{"compound": "ordered Si0.5Sn0.5", "space_group": "No. 51", "system": "-3.6% biaxial strain in the (100) plane, other dimensions held", "method": "DFT-PBEsol", "calculated energy band gap [eV]": 0.00}
{"compound": "NbSi6Ta2", "space_group": "No. 21", "system": "+1.5% biaxial strain in the (001) plane", "method": "DFT-r2SCAN", "longest Ta–X distance (X = first-shell neighbor) [Å]": 2.880, "lattice strain perpendicular to the (001) planes [%]": -0.481}
{"compound": "BiRuZr", "space_group": "No. 189", "method": "DFT-PBE", "calculated energy band gap [eV]": 0.00}
{"compound": "Li3NbS4", "space_group": "No. 215", "system": "+2.25% biaxial strain in the (001) plane", "method": "DFT-r2SCAN", "min. optical phonon freq. at Γ (imag. as negative) [cm^-1]": 95.21}
{"compound": "Al2O8SnZn3", "space_group": "No. 8", "method": "DFT-PBEsol", "E_f [eV per atom]": -2.07}
{"compound": "graphite (C)", "space_group": "P63/mmc", "system": "+2.25% shear strain between [1-100] and [11-20]", "method": "rVV10", "remark": "without LO-TO splitting", "highest optical phonon frequency at Γ [cm^-1]": 1566, "observed": "unstrained C (hexagonal graphite, P63/mmc): highest zone-centre phonon = 1588 cm⁻¹ (infrared spectroscopy)"}
{"compound": "C2GaV", "space_group": "No. 186", "method": "DFT-r2SCAN", "volume per atom [Å^3/atom]": 12.1}
{"compound": "calcium nitride hydride", "space_group": "No. 164", "method": "GW (G0W0@PBE)", "calculated energy band gap [eV]": 2.60}
{"compound": "CsAgF2", "space_group": "R-3m", "method": "r2SCAN+D3(BJ)", "remark": "doubtful: it includes the strain energy of another functional's geometry", "E_f [eV per atom]": -1.95}
{"compound": "PtSe2Te2W", "space_group": "No. 156", "method": "rev-vdW-DF2", "remark": "doubtful", "c-axis lattice parameter [Å]": 12.26}
{"compound": "wurtzite zinc selenide", "space_group": "No. 186", "system": "+1% uniaxial strain along [0001], other dimensions held", "method": "PBE+D3", "calculated energy band gap [eV]": 1.36, "observed": "unstrained ZnSe (wurtzite, P63mc): band gap = 2.8 eV"}
{"compound": "HfS6Sn2", "space_group": "No. 164", "system": "-3% biaxial strain in the (0001) plane, other dimensions held", "method": "GLLB-SC", "calculated energy band gap [eV]": 1.84}